First-principles data

Task: estimate the DFT (r2SCAN) result for the barium magnesium copper phosphide Ba3Mg2Cu2P4 (#164).
Answer: mean atomic volume 24.1 Å³/atom

Q: What does DFT (LDA) give for the lanthanum indium telluride LaInTe2 (#160) (under uniaxial strain of +1% in the [11-20] direction)?
A: The theoretical bandgap energy is 0.20 eV.

Task: estimate the DFT (LDA) result for VS2 (R-3m) (+0.8% biaxial strain in the (0001) plane).
Answer: mean atomic volume 16.3 Å³/atom

Task: estimate the r2SCAN+D3(BJ) result for Ti3Mg2 intermetallic (#166) ((0001)-plane biaxial strain: -0.8%).
Answer: mean atomic volume 18.2 Å³/atom

Q: What does PBEsol+U give for SrScIr4 intermetallic (#216)?
A: The DOS near EF (about ±0.2 eV) is 0.914 states/eV per atom.

Q: What does DFT (r2SCAN) give for In3NP2 (#186)?
A: The mean atomic volume is 22.2 Å³/atom.

Task: estimate the CHGNet 0.3.0 (machine-learned potential) result for Si3C (P-3m1) (+2% uniaxial strain along [11-20]) (remark: doubtful: it relaxed to a cell whose proportions differ from the given one's by over 8%).
Answer: total energy per atom referenced to zero strain 1.768 meV per atom and longitudinal stress in uniaxial tension (+) or compression (−) 2.599 GPa

Q: What does DFT-PBEsol give for AuLi2Zn (F-43m)?
A: The bulk modulus K is 66 GPa.

Task: estimate the revPBE0 result for BaCu2GeS4 (#152) ((0001)-plane biaxial strain: +0.8%).
Answer: theoretical Eg^dir 3.187 eV
Measurements on unstrained BaCu2GeS4 (P3121) find a band gap of 2.49 eV (UV-vis diffuse reflectance).

Q: What does hybrid DFT (HSE06) give for the indium gallium sulfide InGaS2 (#11) (+2.4% biaxial (010) strain at constant perpendicular cell length)?
A: The average nearest-neighbor distance is 2.379 angstrom, the shortest Ga nearest-neighbour distance is 2.197 angstrom and the largest Ga–ligand distance in the first coordination shell is 2.369 angstrom.

Q: What does MS0 give for the scandium magnesium oxide Sc3MgO (#221)?
A: The theoretical bandgap energy is 0.00 eV.

Q: What does RPA@r2SCAN give for ScPbIO6 (#149)?
A: The formation enthalpy is -1.57 eV per atom.

Q: What does PET-MAD-S 1.6 (machine-learned potential) give for the magnesium scandium boride MgScB4 (#47) (superlattice with a 1 + 1 repeat)?
A: The Hill shear modulus is 136.0 GPa, the polycrystalline Young's modulus (Hill) is 309.6 GPa, the Poisson's ratio νH in the Hill approximation is 0.138, the longitudinal wave speed cL in a polycrystal is 10.06 km s⁻¹, the shear sound speed (polycrystalline) is 6.516 km s⁻¹ and the elastic-constant Debye temperature TD is 997.2 K.

Q: What does PET-OMAD-S (machine-learned potential) give for the rubidium scandium telluride RbScTe2 (#194)?
A: The bulk modulus K is 32 GPa.

Task: estimate the PBE0 result for the strontium zinc oxide Sr2ZnO3 (#62) (+2% biaxial (100) strain at constant perpendicular cell length).
Answer: theoretical bandgap energy 4.78 eV

Task: estimate the PET-OMat-S (machine-learned potential) result for the indium gallium aluminum nitride InGaAlN3 (#25).
Answer: mean atomic volume 12.7 Å³/atom

Task: estimate the mBEEF result for L12 Fe3Ge ((001)-plane biaxial strain: +0.8%).
Answer: mean atomic volume 12.0 Å³/atom
As measured, unstrained Fe3Ge (P63/mmc) has a volume of 12.21 Å³/atom (diffraction).

Q: What does DFT-PBEsol give for V5Pt (P-1)?
A: The DOS near EF (about ±0.4 eV) is 0.862 states/eV per atom.

Task: estimate the SevenNet-l3i5 (machine-learned potential) result for the strontium tin fluoride SrSnF6 (#148).
Answer: mean atomic volume 20.2 Å³/atom

Task: estimate the DFT (r2SCAN) result for CaZnHgF6 (Imm2).
Answer: effective mass of electrons 0.50 m_0

Task: estimate the DFT-PBEsol result for YScAu2Ga2 (P-3m1) (on the lattice of YScCu2Ga2).
Answer: product of resistivity and electron mean free path along the c direction 13.88 10⁻¹⁶ Ω m²

Q: What does DFT (r2SCAN) give for Cd2SnPbGe2P2As2 (#1) ((100)-plane biaxial strain: +0.8%)?
A: The largest P–ligand distance in the first coordination shell is 2.724 angstrom and the relative change in the (100) interplanar spacing is -0.620 %.

Task: estimate the DFT-PBEsol result for the zirconium tungsten carbide Zr2W2C3 (#166).
Answer: formation enthalpy -0.56 eV per atom

Q: What does r2SCAN-L give for Li2GeSe3 (#44)?
A: The hole eff. mass (directional harmonic avg.) is 1.015 m_0.